We ran DFT-r2SCAN on tetragonal ZrTiPt2Si2 in P-4m2 and found that its atomic volume is 17.9 Å³ per atom.
We ran DFT (LDA) on YRhTe in F-43m (-2.4% biaxial strain in the (111) plane) and found that its atomic volume is 21.2 Å³ per atom.
When monoclinic Rb4AuICl2 in P2/m is calculated with MACE-MPA-0 (machine-learned potential), the atomic volume is 41.8 Å³ per atom.
When tetragonal Cu2Sn in P4/nmm is calculated with DFT-HSE06, the atomic volume is 16.0 Å³ per atom.
When cubic CoSn2 in Fm-3m (biaxial ε_∥ = +0.5%, (001) plane) is calculated with optB88-vdW, the atomic volume is 21.0 Å³ per atom. When unstrained CoSn2 (I4/mcm) is measured, the volume is 18.42 Å³/atom (diffraction).
When tetragonal ordered GaSb0.2As0.8 in I-4m2 is calculated with DFT-PBEsol, the atomic volume is 23.8 Å³ per atom.
We ran DFT-PBEsol on tetragonal CdCN2 in I-42d (biaxial ε_∥ = -1.5%, (100) plane) and found that its atomic volume is 16.6 Å³ per atom. As measured, unstrained CdCN2 (R-3m) has a volume of 13.10 Å³/atom (diffraction).
When hexagonal MgTi4SnC2 in P-6m2 is calculated with DFT-PBEsol, the atomic volume is 14.9 Å³ per atom.
We ran WC on hexagonal KIBr2 in P63/mmc and found that its atomic volume is 49.0 Å³ per atom.
When Sb4O4SeS in Pm is calculated with r²SCAN+D4, the atomic volume is 22.4 Å³ per atom.
We ran DFT-PBEsol on rhombohedral ordered Mg0.5Zn0.5O in R3m (at a pressure of 2 GPa) and found that its atomic volume is 11.7 Å³ per atom.
When trigonal ZrSn2Se4Te2 in P3m1 is calculated with rVV10, the atomic volume is 28.7 Å³ per atom.